monoclinic NaSbS2 in C2/c was studied in HSE, where its calculated least direct gap equals 1.58 eV. As measured, NaSbS2 (alloy, Fm-3m) has a smallest direct gap of 2.0 eV (film, optical absorption).
Within HSE, HfAl₂S₄ in P3m1, #156 is found to have a calculated least direct gap of 2.15 eV.
RhGaI₆ in F222, #22 was studied in HSE, where its calculated least direct gap equals 1.91 eV.
Within HSE, Tl₃K₂I₇ in P2/m, #10 is found to have a calculated least direct gap of 1.55 eV.
Within HSE, tricalcium tungstate in R3, #146 is found to have a calculated least direct gap of 5.08 eV.
Na2O2 in P-62m was studied in HSE, where its calculated least direct gap equals 4.41 eV.
IrSeBr in Pnma, #62 (spin-restricted) was studied in r²SCAN+D4, where its calculated least direct gap equals 1.28 eV.
lithium indium selenide in R3̄m, #166 was studied in HSE, where its calculated least direct gap equals 1.90 eV, its density equals 5.40 g/cm³ and its energy above competing phases equals 91 meV/atom. In the lab, LiInSe2 (Pna21) shows a band gap of 2.85 eV. In the lab, LiInSe2 (orthorhombic, Pna21) shows a density of 4.47 g/cm³.